Simulation summary

DFT (PBE) run on Ba2ZrRuO6 (I4/mmm, no. 139), with the lattice vectors of Sr2ZrRuO6 finished: DOS within ~0.2 eV of EF = 0.248 states/eV per atom, spin polarization ratio near the Fermi energy = -94.82 %, highest spin magnetic moment among all atomic sites = 1.380 μB
r2SCAN meta-GGA run on Pb3Al (P-6m2) finished: DOS within ~0.2 eV of EF = 0.542 states/eV per atom, Fermi velocity averaged over the Fermi surface = 9.932 10⁵ m/s
PBEsol+SOC run on KIn2CP (P4mm, no. 99), -0.75% (110) biaxial strain (remark: doubtful) finished: DOS within ~0.2 eV of EF = 0.167 states/eV per atom
r2SCAN meta-GGA run on CsCl-type LaHg (Pm-3m), -1.5% biaxial strain in the (001) plane finished: DOS within ~0.2 eV of EF = 1.392 states/eV per atom, Fermi velocity averaged over the Fermi surface = 3.162 10⁵ m/s, strain energy = 1.359 meV/atom, mean biaxial stress (tension positive) = -0.656 GPa
r2SCAN meta-GGA run on SrIn2Ag (P4/mmm, no. 123), uniaxial strain ε = +3% along [100] finished: DOS within ~0.2 eV of EF = 0.359 states/eV per atom, Fermi velocity averaged over the Fermi surface = 6.958 10⁵ m/s
r2SCAN meta-GGA run on ZrHf4N5 (I4/m) (remark: doubtful) finished: DOS within ~0.2 eV of EF = 0.297 states/eV per atom
DFT-LDA run on WTiO4 (Cmmm, no. 65) finished: DOS within ~0.2 eV of EF = 0.620 states/eV per atom
AM05 run on RhFe (Pm-3m, no. 221), with the lattice vectors of CoFe finished: DOS within ~0.2 eV of EF = 1.451 states/eV per atom, Fermi velocity averaged over the Fermi surface = 3.359 10⁵ m/s, spin polarization ratio near the Fermi energy = -29.49 %, highest spin magnetic moment among all atomic sites = 2.629 μB [measured: unstrained RhFe (Pm-3m): ordered moment 3.3 μB (for Fe, in the antiferromagnetic phase, by neutron diffraction)]
DFT (PBE) run on SnNbMoSe6 (P3m1, no. 156), external pressure of 2 GPa finished: DOS within ~0.2 eV of EF = 0.395 states/eV per atom
r2SCAN meta-GGA run on MgGeSe3, 2D form finished: DOS within ~0.2 eV of EF = 0.409 states/eV per atom
DFT-LDA run on WVP2Cl2 (P-6m2) finished: DOS within ~0.2 eV of EF = 0.740 states/eV per atom
DFT (PBE) run on Hf2SiRuN4 (Pmmm, no. 47) finished: DOS within ~0.2 eV of EF = 0.406 states/eV per atom, spin polarization ratio near the Fermi energy = -11.51 %, highest spin magnetic moment among all atomic sites = 0.634 μB
r2SCAN meta-GGA run on CsCl-type AuZn finished: DOS within ~0.2 eV of EF = 0.225 states/eV per atom, Fermi velocity averaged over the Fermi surface = 15.88 10⁵ m/s, G_Hill = 24.27 GPa, isotropic Young's modulus in the Voigt–Reuss–Hill (VRH) scheme = 68.71 GPa, C11 = 145.1 GPa, C12 = 130.9 GPa [measured: C11 141.8 GPa (single crystal, ultrasonic pulse echo), C12 133.9 GPa (single crystal, experiment)]
r2SCAN meta-GGA run on ZrCu (Pm-3m) (remark: doubtful) finished: DOS within ~0.2 eV of EF = 0.589 states/eV per atom, highest spin magnetic moment among all atomic sites = 0.395 μB
PW91 run on SnSi2 (Fm-3m, no. 225) finished: DOS within ~0.2 eV of EF = 0.614 states/eV per atom, Fermi velocity averaged over the Fermi surface = 10.48 10⁵ m/s
DFT (PBEsol) run on TiSTe, 2D form, ΔL/L0 = +1.5% along the in-plane direction orthogonal to a shortest lattice vector, other dimensions clamped finished: DOS within ~0.2 eV of EF = 0.297 states/eV per atom, strain energy = 1.110 meV/atom, σ2D (uniaxial, tensile positive) = 0.924 N/m
vdW-DF-cx run on SnSeTe (P-3m1) finished: DOS within ~0.2 eV of EF = 0.510 states/eV per atom
DFT-LDA run on TiMoN2 (P3m1, no. 156) finished: DOS within ~0.2 eV of EF = 0.441 states/eV per atom, Fermi velocity averaged over the Fermi surface = 2.487 10⁵ m/s
DFT (PBE) run on W6Mo (Fmmm, no. 69) finished: DOS within ~0.2 eV of EF = 0.461 states/eV per atom
DFT (PBE) run on TaNbCr3Mn (R3m, no. 160) finished: DOS within ~0.2 eV of EF = 1.391 states/eV per atom
r2SCAN meta-GGA run on Mn5FeSn2 (Amm2, no. 38), +2.4% (010) biaxial strain finished: DOS within ~0.2 eV of EF = 0.832 states/eV per atom, spin polarization ratio near the Fermi energy = -33.00 %, highest spin magnetic moment among all atomic sites = 3.224 μB
DFT (PBEsol) run on MoNiCuAl (Pmmm, no. 47), +1% (001) biaxial strain finished: DOS within ~0.2 eV of EF = 1.056 states/eV per atom, Fermi velocity averaged over the Fermi surface = 2.495 10⁵ m/s, strain energy = 1.827 meV/atom, mean biaxial stress (tension positive) = 2.123 GPa
PBEsol+D3(BJ) run on InGaSe2 (P4/mmm) finished: DOS within ~0.2 eV of EF = 0.373 states/eV per atom, G_Hill = 24.17 GPa, isotropic Young's modulus in the Voigt–Reuss–Hill (VRH) scheme = 65.05 GPa, C11 = 98.43 GPa, C12 = 62.20 GPa, C13 = 47.26 GPa
DFT (PBEsol) run on TaTi3Si4 (Pmmm, no. 47), +1.5% (001) biaxial strain finished: DOS within ~0.2 eV of EF = 0.611 states/eV per atom, strain energy = 3.100 meV/atom, mean biaxial stress (tension positive) = 2.288 GPa
r2SCAN meta-GGA run on ScC2 (P6/mmm, no. 191), with the lattice vectors of ScB2 finished: DOS within ~0.2 eV of EF = 0.467 states/eV per atom, Fermi velocity averaged over the Fermi surface = 6.284 10⁵ m/s
r2SCAN meta-GGA run on VZr2TaSi4 (Pmmm) finished: DOS within ~0.2 eV of EF = 0.425 states/eV per atom
rev-vdW-DF2 run on Ag2CuIn (P3m1, no. 156), shear strain of +6.75% between the [11-20] and [0001] directions finished: DOS within ~0.2 eV of EF = 0.282 states/eV per atom, Fermi velocity averaged over the Fermi surface = 10.19 10⁵ m/s, strain energy = 6.867 meV/atom, τ = 1.613 GPa
DFT-LDA run on FeCo7 (P4/mmm, no. 123) finished: DOS within ~0.2 eV of EF = 1.178 states/eV per atom, spin polarization ratio near the Fermi energy = -63.49 %, highest spin magnetic moment among all atomic sites = 2.433 μB
AM05 run on γ-CuTi-type ZrAg finished: DOS within ~0.2 eV of EF = 0.578 states/eV per atom, Fermi velocity averaged over the Fermi surface = 4.646 10⁵ m/s
DFT (PBEsol) run on Ru2Co2Zn2SiGe (P-4m2), +2.25% shear strain between [100] and [001] (remark: doubtful) finished: DOS within ~0.2 eV of EF = 0.391 states/eV per atom
DFT (PBE) run on PbSi4Ge5 (R3m, no. 160) finished: DOS within ~0.2 eV of EF = 0.128 states/eV per atom
r2SCAN meta-GGA run on ZrSi3Ge4 (Cm, no. 8) finished: DOS within ~0.2 eV of EF = 0.180 states/eV per atom